Simulation summary

[DFT-HSE06] NiAs-type titanium monoselenide, +2% biaxial strain parallel to (112̄0), zero out-of-plane strain (remark: doubtful): average vF = 3.198 10⁵ m/s
[DFT-PBEsol] LaRhNi in Imma: formation energy per atom = -0.54 eV atom⁻¹
[HLE17] NaLaIn₂Br₆ in R3 (remark: doubtful): orientationally averaged effective hole mass (harmonic average) = 4.020 m₀
[DFT-HSE06] gamma-germanium nitride, external pressure of 2.5 GPa: calculated bandgap = 3.48 eV
[BEEF-vdW] TaMo₃Ni₂ in Fmm2: electronic density of states near the Fermi level (within about 0.2 eV) = 1.047 states/eV per atom
[DFT-PBEsol] YSbV2O8 in P2: lowest q = 0 optical phonon frequency ν_opt (minus sign if imaginary) = 17.96 cm^-1, ε∞ (isotropic average) = 4.747, n∞ (orientational average) = 2.179
[DFT-HSE06] Ta3In in P4/mmm, -1.2% biaxial strain in the (100) plane: lowest q = 0 optical phonon frequency ν_opt (minus sign if imaginary) = 111.0 cm^-1
[r²SCAN+D3(BJ)] NbSn₃S₂Se₆ in P3m1, lattice parameters set to NbMo₃S₂Se₆ values: electronic density of states near the Fermi level (within about 0.4 eV) = 0.492 states/eV per atom
[DFT-PBEsol] AgB in I4/mmm: average volume per atom = 13.9 A^3/atom
[PET-OMAD-S (machine-learned potential)] MgPtCu₄ in F4̄3m: polycrystalline longitudinal elastic wave velocity vl = 4.704 km s⁻¹, polycrystalline shear wave velocity = 2.392 km s⁻¹, Debye temperature derived from elastic moduli = 340.6 K
[HISS] GeH3Cl in Cmc21, at 6 GPa: calculated Eg (direct) = 6.581 eV
[DFT (LDA)] CsCl-type RhIn in Pm-3m (remark: without LO-TO splitting): ω_max(Γ) = 184 cm^-1
[DFT-PBEsol] Al2BN2P in Imm2: lowest q = 0 optical phonon frequency ν_opt (minus sign if imaginary) = 244.2 cm^-1
[PET-OMat-S (machine-learned potential)] Ca₂As in I4/mmm: highest Γ-point phonon frequency of the simulation cell = 245.0 cm^-1
[DFT-r2SCAN] CuNi₃In₄ in Im3̄m: electronic density of states near the Fermi level (within about 0.2 eV) = 0.344 states/eV per atom
[DFT-r2SCAN] BaSrCuO₂Se in I4/mmm, +1.5% (001) biaxial strain: lowest q = 0 optical phonon frequency ν_opt (minus sign if imaginary) = 81.39 cm^-1
[vdW-DF3-opt2] BaTiAs₂ in P6₃/mmc: electronic density of states near the Fermi level (within about 0.2 eV) = 0.290 states/eV per atom
[DFT-r2SCAN] Rh2CdZn3 in Cmmm: a-axis lattice constant = 4.065 angstrom, cell length b = 12.11 angstrom, cell length c = 3.520 angstrom, crystal density = 9.860 g/cm3, ⟨dNN⟩ = 2.622 angstrom
[MACE-MPA-0 (machine-learned potential)] OsNi5 in Cmmm: bulk modulus K = 233 GPa
[optPBE-vdW] Hf₃AgGa₂ in P4/mmm: average volume per atom = 18.8 A^3/atom
[PBEsol0] rock-salt calcium telluride in Fm3̄m: calculated bandgap = 2.94 eV [measured: optical gap 4.1 eV]
[rVV10] AgLaPt in P4/nmm, lattice parameters set to MgLaPt values: electronic density of states near the Fermi level (within about 0.2 eV) = 0.486 states/eV per atom
[DFT-r2SCAN] Ga₇P₂Bi₂Sb₃ in R3m: crystal density = 5.825 g/cm3, ⟨dNN⟩ = 2.544 angstrom, a-axis lattice constant = 4.247 angstrom, cell length c = 72.98 angstrom, mean bond length between the Bi site and its 4 nearest neighbours = 2.683 angstrom
[DFT-HSE06] CaGe2Zn2 in I4/mmm, on the lattice of CaCu2Zn2: calculated bandgap = 0.00 eV
[r²SCAN+rVV10] AgZn2InS4 in I-42m: formation energy per atom = -0.80 eV atom⁻¹
[DFT-HSE06] ZnV2O6 in Amm2, -1% biaxial strain in the (001) plane: calculated bandgap = 3.22 eV [measured: unstrained ZnV2O6 (C2/m): band gap 2.09 eV (powder, diffuse reflectance)]
[DFT-r2SCAN] TiZrInGa in P4mm: electrical resistivity at 300 K = 20.1 uOhm cm
[DFT-PBEsol] Ba₂SeH₂ in P3̄m1: Debye temperature derived from elastic moduli = 228.1 K
[HSE12s] MgLaCu₂ in Fm3̄m, +3.6% biaxial strain parallel to (111), zero out-of-plane strain: calculated bandgap = 0.00 eV
[PET-OMat-S (machine-learned potential)] ordered Mg₀.₅Cd₀.₅O in R3m: G_Hill = 32.21 GPa, Hill Young's modulus EH = 87.09 GPa, elastic constant C11 = 142.2 GPa, elastic constant C12 = 67.21 GPa, elastic constant C13 = 69.04 GPa, elastic constant C33 = 196.7 GPa
[DFT-r2SCAN] CsRb2BiF6 in R3, -1% biaxial strain in the (0001) plane: calculated bandgap = 5.31 eV
[DFT-PBEsol] SrVF₆ in R3̄m, lattice parameters set to BaVF₆ values (remark: without LO-TO splitting): ω_max(Γ) = 588 cm^-1